Computed values

Sr4Cd2As2Se3 (P-3m1)
functional: r2SCAN+rVV10
ΔEf: -1.7 eV per atom

PtZn3(116) surface (I4/mmm)
functional: DFT-r2SCAN
surface formation energy: 1.1 J/m2

molybdic oxide (C2)
functional: DFT-r2SCAN
decomposition energy ΔEd (compound minus competing phases): 64 meV/atom

Sr4ON2(10-1) surface (P2/m)
functional: DFT-r2SCAN
surface formation energy: 0.5 J/m2

Cu7Ga8Se16 (P-4)
functional: RPBE
remark: relaxed again to a volume 10% larger than its try's
OH adsorption energy (RPBE): 0.35 eV

CsHf2PTe2 (P-3m1), compare: mixture
functional: BEEF-vdW
DFT formation energy E_form (BEEF-vdW): -0.991 eV per atom
BEEF-vdW ensemble spread in E_form: 0.118 eV per atom
ensemble error estimate for the energy with respect to the mixture of competing phases: 35 meV/atom
share of ensemble functionals that energetically favor it over the mixture of competing phases: 1 %

Hf2ZrTa2FeOs6Ir3Al5(2-10) surface (P1), no spin
functional: DFT-r2SCAN
remark: may be polar
surface formation energy: 3.0 J/m2

Sr4CuFeGe2O12 (P4/mmm)
functional: DFT-r2SCAN
bulk modulus K: 172 GPa

Hf2W3Al (P6_3/mmc)
functional: DFT-r2SCAN
density: 14.57 g/cc
decomposition energy ΔEd (compound minus competing phases): 71 meV/atom
E_coh per atom: 6.89 eV per atom
density of states at the Fermi energy: 0.79 per eV per atom

lutetium orthoarsenate (Cmcm)
functional: DFT-r2SCAN
volume per atom: 14 Å3/atom
expt.: LuAsO4 (I41/amd): volume = 12.53 Å³/atom (diffraction)

boric oxide (P-6)
functional: r2SCANh
ΔEf: -2.5 eV per atom
expt.: B2O3 (hexagonal, P3121): formation enthalpy = -1272.8 kJ/mol (298 K)

Na2La2Hg3 (I4/mmm)
functional: r2SCAN+rVV10
ΔEf: -0.4 eV per atom

ZrFe24Ni23 (Fmmm)
functional: DFT-PBEsol
density: 8.77 g/cc
decomposition energy ΔEd (compound minus competing phases): 59 meV/atom
density of states at the Fermi energy: 0.68 per eV per atom

Li2Ba2AgAsTe2 (P-3m1)
functional: DFT-r2SCAN
electronic dielectric permittivity εel (r2SCAN meta-GGA): 7.60

Ba3HfTi2O9(10-10) surface (P-3m1), slab: large
functional: the study of adsorption in HSE06 (starting from r2SCAN's structures)
HSE06 adsorption energy of CO: -0.21 eV

NaSrZnSiC6 (P3m1)
functional: DFT-r2SCAN
ΔEf: -0.2 eV per atom

carborundum (Cmc2_1)
functional: DFT-r2SCAN
ΔEf: -0.2 eV per atom
expt.: SiC (phase not stated): formation enthalpy = -15 kcal/mol (298 K)

rock-salt SrO (Fm-3m), ion: H, by: interstitial, directions: 3
functional: a search for hops corrected in HSE06 (with a learned potential, which alone relaxed some or all structures)
energy barrier for interstitial hydrogen migration in three dimensions with the HSE06 hybrid functional: 0.81 eV

AuIn15Sn16O56 (R-3m)
functional: DFT-HSE06
calculated band gap: 1.7 eV

Cu2CdGe3S8(101) surface (P-4), another cut
functional: DFT-r2SCAN
remark: may be polar
surface formation energy: 0.5 J/m2

Pt12Si5P (P4/mmm), (001) surface
functional: the study of adsorption in HSE06+D4 (starting from r2SCAN's structures)
adsorption energy of hydrogen from HSE06 with the D4 dispersion correction: -0.53 eV
adsorption energy of sulfur from HSE06 with the D4 dispersion correction: -0.57 eV
ΔE_H* − ΔE_S* at the HSE06-D4 level: 0.03 eV

Na2CuP (Cmcm)
functional: DFT-r2SCAN
bulk modulus K: 38 GPa

Li2Cu8Mg2As4S13(100) surface (I222)
functional: DFT-r2SCAN
ionization potential (IP): 5.0 eV

Na3HI2 (Cmcm)
functional: DFT-r2SCAN
bulk modulus K: 15 GPa

YIn(CN2)2 (Pbcn)
functional: DFT-r2SCAN
magnetic moment per atom: 0.0 μB/atom

KLaZr7O16 (R3)
functional: DFT-r2SCAN
magnetic moment per atom: 0.0 μB/atom

Ca2In2O5 (Cc)
functional: DFT-r2SCAN
ΔEf: -2.4 eV per atom

orthorhombic Bi5O7I
functional: r2SCAN+rVV10
bulk modulus K: 31 GPa

Fe2TcTl (I4/mmm)
functional: DFT-r2SCAN
shear modulus μ: 60 GPa
Young's modulus (Y): 156 GPa

P3N3F6 (Pnma)
functional: r2SCAN+rVV10
magnetic moment per atom: 0.0 μB/atom

Yb2Si5N8 (Cc)
functional: DFT-HSE06
calculated minimum direct band gap: 2.16 eV
calculated E_gap with SO coupling: 1.61 eV

Ti4Au3N2(0001) surface (P6_3/mmc)
functional: DFT-r2SCAN
surface formation energy: 1.0 J/m2